| Crystal | Symmetry | Case | Functional | Remark | Result | lab value |
|---|---|---|---|---|---|---|
| AsP3Sr6 | Cm, no. 8 | - | PET-OMAD-S (machine-learned potential) | - | bulk elastic modulus 35 GPa | - |
| YPt2Al | R-3m | neutral Pt vacancy, 32-atom cell | rev-vdW-DF2 | - | average DOS within approximately ±0.4 eV of the Fermi level 0.482 states/eV per atom | - |
| Ge2Te3 | P-31m | - | rVV10 | - | average DOS within approximately ±0.2 eV of the Fermi level 0.509 states/eV per atom | - |
| Sc2SnZn2 | P4/mbm, no. 127 | - | HSE06 | - | computed VBM–CBM gap 0.00 eV | - |
| In2STe | Pmn21, no. 31 | - | r2SCAN | doubtful: it relaxed to a cell whose proportions differ from the given one's by over 8% | enthalpy of formation -0.52 eV/atom | - |
| HfSe3Te3Zr2 | P3m1, no. 156 | neutral missing Te atom (VTe) (site 2 of 3), 36-atom cell | r2SCAN | - | average DOS within approximately ±0.4 eV of the Fermi level 0.305 states/eV per atom | - |
| Ir7Ti | Fm-3m, no. 225 | Au substitutional on Ir (AuIr) (next to 10 Ir and 2 Ti), 1 in 28 | LDA | doubtful: it includes the strain energy of another functional's geometry | substitution energy 1.11 eV | - |
| MnFe2Pd2Ni7 | P-4m2 | Au substituting for Pd, 1 in 8 | PBEsol | - | average DOS within approximately ±0.4 eV of the Fermi level 0.826 states/eV per atom; spin polarisation of the electronic states near the Fermi level -37.95 %; M_tot per cell 56.79 Bohr magnetons; maximum local spin moment 3.462 Bohr magnetons | - |
| CuCr2Te4 | I41/amd | - | r2SCAN | - | cell length a 7.924 angstrom; unit-cell parameter c 11.20 angstrom | - |
| MnSb2Sr | P4/nmm, no. 129 | Sn substitutional on Sb (SnSb) (8-fold site), 1 in 16 | r2SCAN | not the ground state | cell length a 4.431 angstrom; unit-cell parameter c 11.80 angstrom; average distance from the impurity site to the 8 nearest atoms 3.316 angstrom; ΔV_atom/V_atom 0.184 % | - |
| AgAlSe2(11-20) surface | P3m1, no. 156 | 3.7 Å film | r2SCAN | - | surface energy per unit area 0.02 J/m^2 | - |
| RhNi3Al4 | P4/mmm | (110) surface, 8.2 Å film | HSEsol | - | computed VBM–CBM gap 0.00 eV | - |
| GaIr2Zn | Fm-3m, no. 225 | In substitutional on Ga (InGa), 1 in 8 | r2SCAN | - | cell length a 6.046 angstrom; average distance from the impurity site to the 8 nearest atoms 2.688 angstrom; ΔV_atom/V_atom 1.467 % | - |
| GaGe2MgSr(100) surface | I-4m2, no. 119 | 4.3 Å film | PBEsol | - | average DOS within approximately ±0.2 eV of the Fermi level 0.837 states/eV per atom | - |
| Ag2CdS2Se2Si(110) surface | Fmm2, no. 42 | 14.1 Å film | PET-OMAD-S (machine-learned potential) | - | surface energy per unit area 0.58 J/m^2 | - |
| Ga8SSe3Te4 | P1, no. 1 | Si substitutional on Ga (SiGa) (site 3 of 8), 1 in 16 | LDA | doubtful | M_tot per cell 0.327 Bohr magnetons; maximum local spin moment 0.081 Bohr magnetons | - |
| Be12Fe | I4/mmm, no. 139 | Pt substitutional on Fe (PtFe), 1 in 4 | MACE-MPA-0 (machine-learned potential) | - | substitution energy -0.85 eV | - |
| S3SnSr2(001) surface | C2/c, no. 15 | 4.0 Å film | SG4 | - | electron affinity χ 2.66 eV | - |
| As4K2Na2PdPt | C2/m, no. 12 | - | vdW-DF2 | - | hole eff. mass (directional harmonic avg.) 0.378 mₑ; KNaPdAs2–KNaPtAs2 mixing energy (Cmcm endmembers as reference) -1.591 meV/atom | - |
| Co2NiPt | I4/mmm, no. 139 | - | r2SCAN+rVV10 | - | magnetic moment 1.26 μB per atom | - |
| MgS3Te2Zn4 | R3m, no. 160 | - | LDA | doubtful: the gap is so narrow that the bands may be inverted | hole eff. mass (directional harmonic avg.) 0.318 mₑ | - |
| Al2As3In2P(11-20) surface | P3m1, no. 156 | 10.3 Å film | WC | doubtful: it includes the strain energy of another functional's geometry | surface energy per unit area 0.55 J/m^2 | - |
| GaS | R-3m, no. 166 | Ni substitutional on Ga (NiGa), 1 in 14 | HSE06 | doubtful | computed largest spacing between adjacent energy levels near the Fermi level 0.955 eV | GaS (3-layer polytype, R-3m): band gap 2.55 eV (film, room-temperature photoluminescence) |
| Sr4HgPb2 | R-3m | Lu substituting for Sr (7-fold site), 1 in 16 | HSE06 | - | maximum local spin moment 0.115 Bohr magnetons | - |
| Ge4SiSn(010) surface | Cm, no. 8 | 8.2 Å film, hydrogen-capped | HSE12s | - | electron affinity χ 3.08 eV | - |
| La2Ni2PSb | P-6m2, no. 187 | neutral missing P atom (VP), 24-atom cell | WC | - | average DOS within approximately ±0.4 eV of the Fermi level 0.680 states/eV per atom | - |
| HNRa | I4mm, no. 107 | - | r2SCAN | - | cell length a 4.192 angstrom; unit-cell parameter c 6.557 angstrom | - |
| AlInTe3 | Cc, no. 9 | - | HSE06 | - | enthalpy of formation -0.51 eV/atom | - |
| Ni2Pt | - | film, in (010) orientation,, about 11 Å thick, with Co for the outermost Ni | PBEsol | - | WF 5.29 eV | - |
| Hf5Ru6Zr | Cmmm, no. 65 | neutral missing Hf atom (VHf) (site 1 of 3), 36-atom cell | r2SCAN | - | average outward relaxation of the first-neighbor shell around the defect 0.063 angstrom; maximum displacement of a host atom from its unrelaxed position 0.152 angstrom | - |
| alpha-Ga2O3 | R-3c | (11-20) surface, 7.5 Å film | HSE06 | - | surface energy per unit area 1.50 J/m^2 | - |
| H6KRhSr | F-43m, no. 216 | - | r2SCAN+D3(BJ)-ATM | - | computed VBM–CBM gap 3.37 eV | - |